Calculated properties

Formula, Space group, Case, Theory, Result, observed
LaCu7O12, Im-3, -, r²SCAN+U, mass density 6.62 g/cm3; decomposition energy ΔE_d (compound minus competing phases) 83 meV atom⁻¹, -
zincblende zinc sulfide, No. 216, -, r²SCAN+rVV10, "phonon thermal conductivity κ_ph in the direction where it is highest, from the Boltzmann equation with r2SCAN at 300 K 38.64 W/(m K)", -
HfNb5C4, C2/m, (11-1) surface, DFT-r2SCAN, work function φ 3.37 eV, -
Sc3Hf2Sb3, P63/mcm, -, DFT-r2SCAN, net magnetization 0.00 Bohr magnetons per atom, -
Al6Co5, No. 71, -, DFT-r2SCAN, shear modulus μ 112 GPa; modulus of elasticity 269 GPa, -
AlHg2AgSe4, No. 121, -, r²SCAN+rVV10, formation energy per atom -0.47 eV atom⁻¹, -
Tm5Sb2(010) surface, No. 63, -, r²SCAN+rVV10, specific surface energy 1.01 J/m², -
tricalcium tungstate, No. 148, -, DFT-HSE06, ω_max(Γ) in HSE06 without LO-TO splitting 828 cm-1; band strength A of the most intense infrared absorption with the HSE06 hybrid functional 2883 km/mol per formula unit; HSE06 total integrated infrared absorption intensity per unit volume 70.29 km/mol per Å³; relative contribution of the most intense peak to the total infrared intensity at the HSE06 level 30 %; HSE06 frequency of the most intense IR mode 357 cm-1, "Ca3WO6 (P21/c): highest zone-centre phonon = 810 cm⁻¹ (polycrystal, Raman)"
Sc4PbTe3, No. 139, -, DFT-r2SCAN, formation energy per atom -1.13 eV atom⁻¹, -
hafnium oxide, No. 164, -, DFT-r2SCAN, formation energy per atom -3.51 eV atom⁻¹, "HfO2 (monoclinic, P21/c): formation enthalpy = -1144.7 kJ/mol (298 K)"
Os2ThSi2, No. 139, -, "r²SCAN, from the optical spectrum", plasma frequency of the conduction electrons 4.34 eV, -
B2 GaRu, -, -, DFT-r2SCAN, "r2SCAN resistivity of a square wire of width 8 nm at 300 K, including any spin-orbit correction 16.2 uOhm cm; Drude momentum relaxation time of electrons at 300 K in r2SCAN, with any spin-orbit coupling correction included 8.0 fs; Ziman resistivity ρ_e-ph at T = 77 K 1.80 uOhm cm; unscreened free-carrier plasma energy (r2SCAN meta-GGA, any SOC correction included) 7.61 eV; phonon-limited TCR at 300 K (r2SCAN, including any SOC correction) 0.355 % per K; ratio of worst-direction to best-direction resistivity in r2SCAN, after any SOC correction 1.00", -
A15 trichromium silicide, -, -, DFT-r2SCAN, formation energy per atom -0.16 eV atom⁻¹, formation enthalpy = -30 kcal/mol (298 K)
TlTi3S6, P-3m1, -, "r²SCAN, from the Fermi surface", average unscreened plasma frequency 2.33 eV, -
SnHgK2Se4, No. 121, -, perturbation theory (r²SCAN), clamped-ion permittivity ε_∞ used for AMSET transport calculations 5.7, -
CuHg2AlTe4, I-42m, "temperature: 300, grain: 50", r²SCAN+rVV10, c-axis κ_lat at 300 K from first-principles Boltzmann transport (r²SCAN) 0.95 W/(m K); fraction of lattice thermal conductivity κ_L retained in 50 nm grains at 300 K in r2SCAN with van der Waals interactions 60 %, -